First-principles data

Calculations on AgAu3La2 [Pmm2, no. 25] with MACE-MPA-0 (machine-learned potential) yield a volume of 24.7 Å³ per atom.
Calculations on Zr2CAs [R3m] with HSE06 yield a volume of 16.3 Å³ per atom.
Calculations on half-Heusler MgPtSb [F-43m] (-0.5% biaxial strain in the (110) plane) with PET-OMat-S (machine-learned potential) yield a volume of 21.3 Å³ per atom.
Calculations on Zn2Au8ScHf [P-1, no. 2] (external pressure of 1.5 GPa) with r2SCAN yield a volume of 17.3 Å³ per atom.
With r2SCAN-L, we obtain for Ge-I a volume of 23.3 Å³ per atom. In experiments on it, the volume is 22.64 Å³/atom (298 K, diffraction).
Calculations on Ga4S4TeSe [Imm2] with MACE-MPA-0+D3(BJ) (machine-learned potential) yield a volume of 25.0 Å³ per atom.
With Stillinger-Weber (force field), we obtain for Hg2CdS3 [Cc, no. 9] a volume of 25.0 Å³ per atom.
Calculations on CsBrF6 [R-3m, no. 166] with HSE06 yield a volume of 20.3 Å³ per atom. Measurements on CsBrF6 (R-3) find a volume of 17.48 Å³/atom (diffraction).
With r2SCAN, we obtain for La2MgSiO6 [R-3, no. 148] a volume of 11.1 Å³ per atom.
Calculations on Ag3Pt3Mo2 [Amm2, no. 38] with PBEsol yield a volume of 15.6 Å³ per atom.
With PET-MAD-S 1.6 (machine-learned potential), we obtain for Sn2Ti [I4/mcm, no. 140] (remark: doubtful) a volume of 23.3 Å³ per atom.
Calculations on YZrB4 [Immm] with mBEEF yield a volume of 11.0 Å³ per atom.
With PET-OMat-S (machine-learned potential), we obtain for AgCuSb [F-43m] a volume of 20.0 Å³ per atom.
With PET-OMat-S (machine-learned potential), we obtain for Ga4HgSb4Te [R3m, no. 160] a volume of 31.3 Å³ per atom.
Calculations on K2FCl [R-3m, no. 166] with LDA yield a volume of 22.1 Å³ per atom.
With HSE06, we obtain for Ag2HgSiS2Se2 [C2] a volume of 24.2 Å³ per atom.
Calculations on WAsO4 [Amm2, no. 38] with HSE06 yield a volume of 15.6 Å³ per atom.
Calculations on C11b PdTi2 ((110) in-plane biaxial strain of -1.5%) with vdW-DF3-opt2 yield a volume of 15.5 Å³ per atom. As measured, unstrained PdTi2 (I4/mmm) has a volume of 16.00 Å³/atom (diffraction).
With PBEsol+D3(BJ), we obtain for In2LiSbTe2 [I-4m2, no. 119] ((110) in-plane biaxial strain of +1.5%) a volume of 31.8 Å³ per atom.
With r2SCAN, we obtain for GaIn5NP4As [R3, no. 146] a volume of 23.2 Å³ per atom.
With r2SCAN, we obtain for Sn2Au [Fm-3m, no. 225] a volume of 25.3 Å³ per atom. When Sn2Au (Pbca) is measured, the volume is 23.72 Å³/atom (diffraction).
Calculations on Ir4YLa [F-43m, no. 216] with r2SCAN yield a volume of 18.5 Å³ per atom.
With PBEsol, we obtain for SnMgPb2Te4 [R3m, no. 160] a volume of 31.0 Å³ per atom.
With WC, we obtain for AlInAg2Se4 [I-4, no. 82] a volume of 26.2 Å³ per atom.